| Crystal | Space group | System | Method | Remark | Volume [Å^3/atom] | experiment |
|---|---|---|---|---|---|---|
| Fe2I5Br | Cm | - | rVV10 | doubtful: the run may have ended in a false, metastable or unconverged electronic or spin state | 31.3 | - |
| RbVBr3 | P63/mmc | -0.75% uniaxial strain along [1-100] | MACE-MPA-0 (machine-learned potential) | - | 32.7 | unstrained RbVBr3 (P63/mmc): volume 29.85 Å³/atom (diffraction) |
| NbCo4Pt | F-43m | -1.5% biaxial strain in the (001) plane | PET-OMat-S (machine-learned potential) | - | 12.4 | - |
| Mn₃FeNi₂ | P4/mmm, #123 | - | PBEsol | - | 11.4 | - |